Simulation summary

According to mBEEF, VTa2NbC4 [P4/mmm] (on the lattice of TiTa2NbC4) has a computed band gap of 0.0 eV.
At the HSE12s level, ordered NaBeSb0.5As0.5 [P-3m1] (2 + 2 superlattice) shows a computed band gap of 1.2 eV.
According to evGW@r2SCAN, Ba3Bi2O5Se [P4/mmm] (on the lattice of Ba3In2O5Se) has a computed band gap of 0.7 eV.
At the HSE06 hybrid DFT level, BaO [P63/mmc] shows a computed band gap of 3.4 eV. Experimentally, BaO (Fm-3m) has a band gap of 3.95 eV.
According to DFT (PBEsol), CuHg2GaTe3S [Cm] (+2.4% biaxial strain in the (001) plane) (remark: without LO-TO splitting) has a highest zone-center phonon of 277 cm⁻¹.
According to rev-vdW-DF2, HfSSe [P3m1] has a volume of 24 Å³ per atom.
At the PET-OMAD-S (machine-learned potential) level, Zn3PI3 [Pm] shows a lowest optical phonon at the zone centre (negative if imaginary) of 34.59 cm⁻¹.
At the HSE06 hybrid DFT level, Sn2GeSi [P3m1] (-0.75% biaxial strain in the (11-20) plane) shows a computed band gap of 0.0 eV.
At the HSE06 hybrid DFT level, Nb6C2ON3 [Cm] shows a density of states within about 0.4 eV of the Fermi level of 0.117 states/eV per atom.
According to DFT (PBEsol), SrYGa [P4/nmm] has a lattice constant a of 4.977 Å, a lattice constant c of 7.493 Å, a density of 4.406 g/cm³ and a mean distance to the nearest neighbour of 3.015 Å.
According to DFT (PBEsol), Sr2Ca2SbBiO [I4mm] (-2% uniaxial strain along [001]) (remark: doubtful) has a mean electronic relative permittivity of 9.629 and a long-wavelength refractive index (mean over directions) of 3.103.
At the HSE06 hybrid DFT level, ordered Sc0.5Ga0.5N [P-3m1] (on the lattice of ScAlN2) shows a computed smallest direct gap of 2.008 eV.
According to DFT (PBEsol), ordered Mg2Ta0.5Nb0.5N3 [C2] (remark: without LO-TO splitting) has a highest zone-center phonon of 707 cm⁻¹.
According to HISS, Ge2CSi5 [I-4] has a highest zone-centre vibration of the computed cell of 736.0 cm⁻¹ and an energy of mixing from Ge3Si5 and C3Si5 in the I-42m structure of 71.08 meV/atom.
According to HSE06 hybrid DFT, Mg2CdZnO4 [I-42m] has a volume of 13 Å³ per atom.
At the r2SCAN meta-GGA level, CoNiCuAl3 [P3m1] (-0.8% biaxial strain in the (11-20) plane) shows a strain normal to the (11-20) plane of 0.494 %.
At the HSE06 hybrid DFT level, Hf2SnPtS8 [P3m1] shows a computed band gap of 1.5 eV.
At the DFT (PBEsol) level, HgBe4S5 [I-4m2] shows an elastic constant C33 of 147.1 GPa, an elastic constant C44 of 57.77 GPa, a Poisson's ratio (Hill average) of 0.269, a longitudinal speed of sound in a polycrystal of 6.096 km/s, a transverse speed of sound in a polycrystal of 3.429 km/s and an elastic Debye temperature of 450.7 K.
According to SCAN, BaIrH6 [R-3m] has a magnetic moment of 0.1 μB per atom.
At the DFT (PBEsol) level, HgYAuGa [F-43m] (on the lattice of MgYAuGa) shows a lowest optical phonon at the zone centre (negative if imaginary) of 89.64 cm⁻¹.
At the DFT (PBEsol) level, Li5CuO4 [C2/m] (-1.5% biaxial strain in the (100) plane, other dimensions held) (remark: without LO-TO splitting) shows a highest zone-center phonon of 663 cm⁻¹.
According to HISS, BeHg3S4 [I-42m] has an electron effective mass of 0.16 electron masses.
At the DFT (PBEsol) level, Hg3STe2 [C2] (remark: without LO-TO splitting) shows a highest zone-center phonon of 295 cm⁻¹.
According to M06-SX, HfPd2Al [P63/mmc] has a density of states within about 0.4 eV of the Fermi level of 0.352 states/eV per atom.
At the r2SCAN meta-GGA level, Ag2CuAsS4 [I-4] (remark: without LO-TO splitting) shows a highest zone-center phonon of 349 cm⁻¹.
According to DFT (PBEsol), Sc2SiS [R-3m] has an elastic Debye temperature of 421.1 K.
At the PET-MAD-S 1.6+D3(BJ) (machine-learned potential) level, In3Ga3Sb4As2 [P3m1] shows a shear modulus (Hill average) of 25.46 GPa, a Young's modulus (Hill average) of 65.43 GPa, an elastic constant C11 of 84.95 GPa, an elastic constant C12 of 35.12 GPa, an elastic constant C13 of 27.28 GPa and an elastic constant C33 of 108.0 GPa.
According to r2SCAN meta-GGA, Ga4NP2As [I-42m] has a volume of 18 Å³ per atom.
At the DFT (PBEsol) level, anti-ThCr2Si2-type La2BiO2 shows a volume of 23 Å³ per atom.
At the r2SCAN+D3(BJ) level, AlTe [R3m] (at 3 GPa) shows a volume of 29 Å³ per atom.
At the HSE06 hybrid DFT level, BaInGa3 [I-4m2] (+2% biaxial strain in the (001) plane) shows a computed band gap of 0.0 eV.
According to PET-OMAD-S (machine-learned potential), Ti2WAu [Ama2] (remark: without LO-TO splitting) has a highest zone-center phonon of 313 cm⁻¹.